First-principles data

## RhNi$_3$Al$_4$ (P4/mmm)
r2SCAN results
enthalpy of formation: -0.8 eV/atom

## MnS (P6$_3$/mmc)
HSE06 results
remark: not the ground state
calculated bandgap energy: 0.0 eV

## monoclinic Y$_2$O$_3$ (C2/m), +4.5% equibiaxial strain in (010), other strain components zero
r2SCAN results
average electron effective mass: 1.19 m_e

## TaAs$_2$ (C2/m), ε$_{biax}$ = -1% in the (001) plane
PET-OMat-S+D3(BJ) (machine-learned potential) results
mean atomic volume: 17 Å³ per atom

## AgSn2Sb (P4/mmm)
BEEF-vdW results
enthalpy of formation: 0.1 eV/atom

## C$_4$H$_7$BrINO$_2$ (Cc)
HSE06 results
calculated smallest valence-to-conduction band gap at the same k-point: 3.724 eV
directional harmonic mean hole mass ⟨1/m$_h$*⟩⁻¹: 4.078 m_e

## Sr$_2$ZnN$_2$O$_8$ (C2/m)
r2SCAN results
mean atomic volume: 13 Å³ per atom

## WMo$_2$Pt$_2$ (I4mm)
PET-OMat-S (machine-learned potential) results
elastic modulus C$_{44}$: 90.77 GPa
Poisson's ratio (Hill): 0.353
polycrystalline P-wave velocity: 4.799 km/s
polycrystalline transverse sound velocity: 2.287 km/s
Debye temperature (elastic): 305.2 K

## Al$_5$As$_3$Se$_3$ (Pmm2)
HSE06 results
first-shell As bond distance (max.): 2.467 Å

## NaCdI$_3$ (R$\bar{3}$)
MACE-MPA-0 (machine-learned potential) results
G$_{Hill}$: 4.72 GPa
Young's modulus (Voigt–Reuss–Hill average): 12.94 GPa
elastic modulus C$_{11}$: 25.38 GPa
elastic modulus C$_{12}$: 14.75 GPa
elastic modulus C$_{13}$: 12.03 GPa
elastic modulus C$_{33}$: 22.23 GPa

## BeHg$_2$Te$_3$ (Cmc2$_1$)
DD-r²SCANH results
strong optical absorption onset E$_{onset}$ at 10 μm⁻¹: 2.208 eV
reflectance (589 nm): 34.32 %
n(589 nm): 3.792
imaginary part of the refractive index at 589 nm: 0.360
n(193 nm): 1.727
imaginary part of the refractive index at 193 nm: 2.323

## C$_6$H$_4$BrNO (P2$_1$/c), P = 2 GPa
HSE06+D3 results
mean atomic volume: 11 Å³ per atom
experiment: C6H4BrNO (P21/c) at ambient pressure: volume 12.52 Å³/atom (290 K, diffraction)